hexagonal WO3 (P6/mmm, #191), +3% uniaxial strain along [1-100] by DFT (PBEsol) -> lattice constant a 7.563 angstrom, length of lattice vector c 3.803 angstrom, ρ 6.243 g/cc, ⟨dNN⟩ 1.912 angstrom, shortest O–X distance (X in the first shell) 1.898 angstrom, maximum distance from O to its first-shell neighbors 1.940 angstrom [experiment: unstrained WO3 (P21/c): density = 7.16 g/cm³ (specific gravity); unstrained WO3 (P6/mmm): a = 7.298, c = 3.899 Å (diffraction)]
monoclinic Cr3Te4, -3% biaxial strain in the (010) plane by DFT (PBE) -> N(E) within ~0.2 eV of EF 0.390 states/eV per atom, spin polarization near EF 69.13 %, largest local spin magnetic moment μ_spin 3.287 μ_B, strain energy per atom 12.61 meV atom⁻¹, average in-plane normal stress (+ tensile, − compressive) -2.811 GPa [experiment: unstrained Cr3Te4 (monoclinic, C2/m): ordered moment = 2.68 μB (single crystal, for Cr, 3 K, field-dependent magnetization M(H))]
LiO3Cl (Pnma) by DFT (PBEsol) -> lowest zone-center optical phonon frequency (negative if imaginary) 50.18 cm⁻¹, mean electronic dielectric constant ε∞ 2.668, orientationally averaged refractive index in the long-wavelength limit 1.633 [experiment: LiO3Cl (cubic): refractive index = 1.64 (at 589 nm)]
hcp Fe, +2.25% biaxial strain in the (10-10) plane, other dimensions held by DFT (PBE) (remark: doubtful) -> N(E) within ~0.2 eV of EF 1.386 states/eV per atom, mean carrier speed at the Fermi energy 3.380 10⁵ m/s, strain energy per atom 20.98 meV atom⁻¹, average in-plane normal stress (+ tensile, − compressive) 14.17 GPa
orthorhombic SiS2 by PBE+D3(BJ) -> static dielectric constant 5.5
ordered Mg0.2Hg0.8Te (I-4m2, #119), +1.5% shear strain between [110] and [001] by PET-MAD-S 1.6 (machine-learned potential) -> strain energy per atom 0.369 meV atom⁻¹, shear stress τ 0.240 GPa
ordered NiGe0.5Si0.5 (P21, #4) by DFT-LDA (remark: doubtful: it includes the strain energy of another functional's geometry) -> formation energy from the elements -0.32 eV per atom
TaMoS4 (P-6m2) by DFT (PBEsol) (remark: doubtful: it includes the strain energy of another functional's geometry) -> formation energy from the elements -1.04 eV per atom